Simulation summary

Calculations on NiPtFe$_2$ (No. 65) (-3% equibiaxial strain in (010)) with EAM (force field) yield a volume of 12 Å³/atom.

With GGA-PBEsol, we obtain for Al$_2$NP (No. 160) (+0.8% strain applied along the [1$\bar{1}$00] axis) an energy relative to the unstrained cell of 0.247 meV/atom and a uniaxial stress, positive in tension of 0.792 GPa.

Calculations on CoGe (R-3m) with GGA-PBE yield a density of states within about 0.2 eV of the Fermi level of 0.814 states/eV per atom, a mean Fermi velocity of 3.519 10⁵ m/s, a spin polarisation near the Fermi level of -22.46 % and a largest spin moment on one atom of 0.287 μB.

With GGA-PBEsol, we obtain for ZnCd$_2$S$_3$ (No. 5) a calculated smallest direct gap of 1.242 eV.

With GGA-PBEsol, we obtain for Co$_4$ZrCaSi$_4$ (No. 12) a shortest distance from Zr to its first shell of neighbours of 2.895 Å and a longest distance from Zr to its first shell of neighbours of 3.077 Å.

Calculations on SnZnO2 (P3m1) with MACE-MPA-0+D3(BJ) (machine-learned potential) yield an energy of formation of -1.3 eV/atom.

Calculations on Ti$_6$Nb$_2$Si$_7$Ge (No. 47) with r²SCAN yield a longest distance from Ti to its first shell of neighbours of 2.940 Å.

With GGA-PBEsol, we obtain for fluorite-type CoSi2 (Fm-3m) (-2.25% biaxial strain in the (111) plane) a lattice constant a of 5.269 Å, a density of 5.233 g/cm³, a mean distance to the nearest neighbour of 2.273 Å, a shortest distance from Co to its first shell of neighbours of 2.273 Å, a longest distance from Co to its first shell of neighbours of 2.309 Å and a strain normal to the (111) plane of 1.969 %. Experiment gives unstrained CoSi2 (CaF2 type, Fm-3m) a = 5.363 Å. Experiment gives unstrained CoSi2 (cubic, Fm-3m) a density of 4.95 g/cm³.

Calculations on Sn$_2$ZrHfPb$_4$O$_{12}$ (No. 38) (under biaxial strain of +1% in the (100) plane, other dimensions fixed) with PET-OMAD-S (machine-learned potential) yield an energy relative to the unstrained cell of 2.638 meV/atom and a mean in-plane stress, positive in tension of 2.933 GPa.

Calculations on Sc4Ir7Co (C2/m) (+2.4% uniaxial strain along [001]) with GGA-PBE yield a density of states within about 0.4 eV of the Fermi level of 0.861 states/eV per atom.

Calculations on GeSi$_2$ (No. 156) with GGA-PBE yield a calculated smallest direct gap of 0.809 eV.

With GGA-PBEsol, we obtain for NbVO5 (Pnma) (+3.6% biaxial strain in the (001) plane) a volume of 17 Å³/atom.

Calculations on HfTiO4 (P-4m2) with GW (G₀W₀@PBE) yield a calculated smallest direct gap of 4.007 eV.

Calculations on NbTaC (No. 156) (-1.5% strain applied along the [0001] axis) with GGA-PBE yield a mean transverse strain of 0.340 %.

With TPSS, we obtain for HfNbTi2O8 (Cmmm) (remark: doubtful: it includes the strain energy of another functional's geometry) an energy of formation of -3.0 eV/atom.

Calculations on GeSi$_7$ (No. 8) with r²SCAN yield a volume of 20 Å³/atom.

Calculations on Hf$_2$BaSrO$_6$ (No. 123) with r²SCAN yield a calculated smallest direct gap of 4.537 eV.

Calculations on ZrHfGe$_2$O$_8$ (No. 89) (using the HfZrTi$_2$O$_8$ cell parameters) with GGA-PBE yield a calculated smallest direct gap of 3.357 eV.

Calculations on SnZnO$_3$ (No. 155) with r²SCAN yield a calculated band gap of 1.6 eV. As measured, SnZnO3 (phase not stated) has a band gap of 3.5 eV (1e+20 carriers per cm³).

With PBEsol+D3(BJ)+SOC, we obtain for SnSb (No. 191) (P = 3 GPa) a calculated band gap of 0.0 eV. Experiment gives SnSb (alloy, R-3m) at ambient pressure a band gap of 0 eV (metallic, no gap).

Calculations on an atomically thin sheet of ReNbS$_4$ with PW91 yield an electron affinity of 4.5 eV.

With GGA-PBE, we obtain for TiSi4C5 (R3m) a hole mass (harmonic mean over directions) of 0.855 m_e.

With AM05, we obtain for Fe3Ir6GeSi2 (P-3m1) (remark: doubtful: it includes the strain energy of another functional's geometry) an energy of formation of -0.2 eV/atom.

With GGA-PBE, we obtain for Ti$_2$LaNaO$_6$ (No. 123) a calculated band gap of 2.0 eV.